First-principles data

- AuPdYMg (space group F-43m, No. 216): HSE computed E_gap 0.0 eV
- BaRhIn2 (space group Cmcm), (001) surface, 16.0 Å film: rMS-RPBEl computed E_gap 0.0 eV
- In3CdIr2Sr4 (space group Cm, No. 8): HSE computed E_gap 0.0 eV
- BiSr2F2 (space group I4/mmm, No. 139): SOGGA computed E_gap 0.0 eV
- Pt4SrP6 (space group C2/c, No. 15): TPSS computed E_gap 0.4 eV
- BiAgCs2I2Br4 (space group I4/mmm, No. 139): r²SCAN computed E_gap 1.3 eV [experiment: BiAgCs2I2Br4 (alloy, Fm-3m): band gap 2.2 eV (film, optical absorption)]
- BiInO2 (space group P63/mmc, No. 194): HSE computed E_gap 0.0 eV
- Ni2Co5, (001)-oriented film, about 11 Å thick ({210} on the underlying cubic axes), with Cu for the outermost Co: r²SCAN computed E_gap 0.0 eV
- AlZn2CuSe4 (space group Pm, No. 6): HSE computed E_gap 1.3 eV
- KMgSbBr2Cl4 (space group C2): HSE computed E_gap 4.1 eV
- V5Ge (space group Cmmm, No. 65), (100) surface, 8.2 Å film: HSE computed E_gap 0.0 eV
- Al6Zr3HfSc2 (space group Imm2, No. 44): GGA-PBEsol computed E_gap 0.0 eV
- AlCd2CuS4 (space group I-4, No. 82): TASK computed E_gap 2.0 eV
- HfNiAs2 (space group Pnma, No. 62), (001) surface, 6.5 Å film: GGA-PBEsol computed E_gap 0.0 eV
- Zn2ZrY (space group P4/mmm, No. 123), (110) surface, 4.8 Å film: r²SCAN+SOC computed E_gap 0.0 eV
- La5IrGa2 (space group Pbam), (100) surface, 15.8 Å film: HSE12s computed E_gap 0.0 eV
- Cu7Ag3 (space group P4/mmm, No. 123): HSE computed E_gap 0.0 eV
- PbClBr (space group Pnma, No. 62), (010) surface, 9.1 Å film: HISS computed E_gap 4.5 eV
- Sr8TeSe3H8 (space group C2/m, No. 12): r²SCAN computed E_gap 2.4 eV
- Pb3STe2 (space group C2/m, No. 12): TPSSh computed E_gap 1.0 eV
- Zn3MgS3Se (space group P3m1, No. 156), (11-20) surface, 3.9 Å film: LDA computed E_gap 3.1 eV
- Ba2MgAs2 (space group Cmc21): HSE12s computed E_gap 1.4 eV
- Al8NiCoPt2Ru4 (space group I4/mmm, No. 139): GGA-PBEsol computed E_gap 0.0 eV
- Zr3TiO8 (space group Cmmm): GGA-PBEsol computed E_gap 2.6 eV